DFT results

In experiments on Ce1 Rh3 (Pm-3m), a = 4.037 Å (Cu3Au type). Within revPBE, cubic Ce1 Rh3 in Pm-3m, cubic is found to have a lattice constant a of 4.080 Å.
Experiment gives Ce1 Co1 In5 (P4/mmm) a bulk modulus of 78.2 GPa (tetragonal HoCoGa5 type, powder, 295 K, high-pressure x-ray diffraction). tetragonal Ce1 Co1 In5 in P4/mmm, tetragonal was studied in revTPSS, where its bulk modulus equals 80 GPa.
orthorhombic Cr1 K2 O4 in Pnma, orthorhombic was studied in PET-MAD, harmonic, on a structure that the potential relaxed and DFT didn't (remark: without LO-TO splitting), where its highest zone-center phonon equals 958 cm⁻¹.
triclinic B4 Be4 Na2 O11 in P1, triclinic was studied in DFT (r2SCAN), where its formation energy equals -2.70 eV per atom.
Experiment gives Cs2 Se8 Sn3 Zn1 (P212121) a volume of 32.44 Å³/atom (293 K, diffraction). orthorhombic Cs2 Se8 Sn3 Zn1 in P2_12_12_1, orthorhombic was studied in vdW-DF3-opt2, where its volume equals 32.0 Å³ per atom.
Within G0W0 from r2SCAN+U, CdI2-type CoI2 (using the Hubbard-U-corrected r2SCAN-rVV10 structure) is found to have a computed band gap of 3.31 eV.
As measured, Hg3 Se4 Tl2 (C2/c) has an optical gap of 1.57 eV (at an unstated temperature). monoclinic Hg3 Se4 Tl2 in C2/c, monoclinic (using the r2SCAN-rVV10 relaxed structure) was studied in G0W0 from r2SCAN, where its computed least direct gap equals 2.00 eV.
Experimentally, ScPt3 (Pm-3m) has a = 3.958 Å (ordered Cu3Au type). Within AM05, L12 ScPt3 in Pm-3m is found to have a lattice constant a of 3.944 Å.
In the lab, Eu1 Ir2 Si2 (I4/mmm) shows a = 4.066, c = 10.022 Å (10 K, synchrotron powder diffraction). Within AM05, tetragonal Eu1 Ir2 Si2 in I4/mmm, tetragonal is found to have a lattice constant a of 4.060 Å and a lattice constant c of 10.065 Å.
When Mn5Si3O12 (Ia-3d) is measured, the volume is 10.40 Å³/atom (diffraction). Within vdW-DF-cx, Mn5Si3O12 garnet is found to have a volume of 10.2 Å³ per atom.
cubic Al1 Nb1 Ni2 in Fm-3m, cubic was studied in DFT (PBEsol), where its formation energy equals -0.45 eV per atom.
perovskite NdGaO3 was studied in revPBE+D3, where its formation energy equals -2.64 eV per atom.
Measurements on LiH (Fm-3m) find a shear modulus of 35.6 GPa (polycrystal, 298 K, 7Li isotope, ultrasound), a Young's modulus of 77.6 GPa (polycrystal, 298 K, 7Li isotope, ultrasound), a Poisson's ratio of 0.089 (powder, ultrasonic pulse-echo), a C11 of 67.5 GPa (NaCl type, single crystal, 298 K, 7Li isotope, ultrasonic) and a C12 of 14.85 GPa (single crystal, 298 K, natural Li isotopes, adiabatic). B1 LiH was studied in hybrid DFT (HSE06), where its isotropic shear modulus equals 45.1 GPa, its isotropic Young's modulus equals 96.5 GPa, its isotropic Poisson's ratio equals 0.0708, its elastic constant C11 equals 87.1 GPa, its elastic constant C12 equals 12.6 GPa and its elastic constant C13 equals 12.6 GPa.
In the lab, Cr2AlC (P63/mmc) shows a bulk modulus of 165 GPa (MAX phase). Within optB86b-vdW, Cr2AlC MAX phase in P6_3/mmc, hexagonal is found to have a bulk modulus of 181 GPa.
Within HSE06 with spin-orbit coupling, K2CuIn3Se6 in C2/c (on the r2SCAN+rVV10 structure) is found to have a computed band gap of 1.76 eV.
orthorhombic Bi2WO6 in Pca2_1, orthorhombic (at the r2SCAN geometry) was studied in LC-ωPBE, where its computed band gap equals 8.43 eV.
When ZrZn2 (Fd-3m) is measured, a = 7.381 Å (MgCu2 type). C15 ZrZn2 in Fd-3m was studied in DFT (PBE), where its lattice constant a equals 7.398 Å.
Within rVV10, Ca12Al14O33 in I-4 (remark: without LO-TO splitting) is found to have a highest zone-center phonon of 897 cm⁻¹.
In the lab, Ho (P63/mmc) shows a = 3.58, c = 5.627 Å (hcp, 298 K). hcp Ho was studied in DFT (r2SCAN), where its lattice constant a equals 3.580 Å and its lattice constant c equals 5.730 Å.
BaMnO3 in P63mc was studied in RPBE (remark: the highest polar mode's), where its TO phonon at Γ equals 630 cm⁻¹.
Experimentally, MgTa2O6 (P42/mnm) has a volume of 11.38 Å³/atom (diffraction). Within HSE06+D3, MgTa2O6 in P42/mnm is found to have a volume of 11.2 Å³ per atom.
As measured, Ni2SiO4 (Fd-3m) has a shear modulus of 106 GPa (spinel, single crystal, 298 K), a C11 of 366 GPa (single crystal, 293 K, Brillouin spectroscopy) and a C12 of 155 GPa (single crystal, 293 K, Brillouin spectroscopy). As measured, Ni2SiO4 (olivine, Pnma) has a Poisson's ratio of 0.29 (single crystal, 298 K, Hill average of single-crystal constants, Brillouin scattering). Ni2SiO4 spinel was studied in r2SCAN+D3, where its isotropic shear modulus equals 108 GPa, its isotropic Young's modulus equals 281 GPa, its isotropic Poisson's ratio equals 0.302, its elastic constant C11 equals 387 GPa, its elastic constant C12 equals 161 GPa and its elastic constant C13 equals 161 GPa.
Within OFR2, Ti2GaN in P63/mmc is found to have an elastic constant C33 of 303 GPa, an elastic constant C44 of 128 GPa and an elastic constant C66 of 120 GPa.
In the lab, In2 S6 Zn3 (P3m1) shows a band gap of 2.8 eV (optical absorption). trigonal In2 S6 Zn3 in P3m1, trigonal was studied in SCAN, where its computed least direct gap equals 0.24 eV.
orthorhombic C3 Cr7 in Pnma, orthorhombic was studied in r2SCAN+D3, where its spin moment of Cr equals 1.03 μB.
Experiment gives Eu1 F2 (Fm-3m) a shear modulus of 30.79 GPa (fluorite, single crystal, 300 K, Hill average of single-crystal constants, ultrasonic pulse), a Poisson's ratio of 0.294 (fluorite, 300 K, Hill average, ultrasonic pulse), a C11 of 121.6 GPa (fluorite, single crystal, 77 K, ultrasonic) and a C12 of 50.1 GPa (fluorite, single crystal, 77 K, ultrasonic). cubic Eu1 F2 in Fm-3m, cubic was studied in DFT (r2SCAN), where its isotropic shear modulus equals 32.9 GPa, its isotropic Young's modulus equals 86.4 GPa, its isotropic Poisson's ratio equals 0.313, its elastic constant C11 equals 124 GPa, its elastic constant C12 equals 53.4 GPa and its elastic constant C13 equals 53.4 GPa.
Measurements on SnTe (Fm-3m) find a = 6.33 Å. rocksalt SnTe was studied in DFT (LDA), where its lattice constant a equals 6.232 Å.
As measured, PbS (Fm-3m) has a shear modulus of 33 GPa (cubic, 293 K, polycrystal average from single-crystal data), a Young's modulus of 71.5 GPa (galena), a Poisson's ratio of 0.28 (300 K, ultrasonic pulse-echo), a C11 of 127 GPa (galena, single crystal, 298 K) and a C12 of 29.8 GPa (cubic). galena (PbS) in Fm-3m, cubic was studied in r2SCAN+rVV10, where its isotropic shear modulus equals 33.1 GPa, its isotropic Young's modulus equals 84.2 GPa, its isotropic Poisson's ratio equals 0.269, its elastic constant C11 equals 149 GPa, its elastic constant C12 equals 16.7 GPa and its elastic constant C13 equals 16.7 GPa.
full-Heusler Co2VGa was studied in DFT (PBE), where its spin moment of Co equals 0.94 μB and its spin moment of V equals 0.19 μB.
Experimentally, K2 O2 (Cmce) has a formation enthalpy of -494.1 kJ/mol (298.15 K). Within PET-MAD (a learned potential that was trained on r2SCAN), at its own relaxed structure and not DFT's, orthorhombic K2 O2 in Cmce, orthorhombic is found to have a formation energy of -1.19 eV per atom.
Experimentally, ZnGa2O4 (Fd-3m) has a refractive index of 1.948 (spinel, single crystal, at 600 nm, ellipsometry). spinel ZnGa2O4 in Fd-3m, cubic was studied in r2SCAN+D3 (remark: of the electrons alone, at long wavelengths), where its refractive index equals 1.96 and its birefringence equals 0.000.
triclinic Fe1 Ge1 H6 O6 in P1, triclinic was studied in hybrid DFT (HSE06) (remark: in the model cell's axes, which needn't be the real crystal's), where its elastic constant C11 equals 154 GPa, its elastic constant C12 equals 35.8 GPa, its elastic constant C13 equals 38.9 GPa, its elastic constant C33 equals 167 GPa, its elastic constant C44 equals 39.9 GPa and its elastic constant C66 equals 42.7 GPa.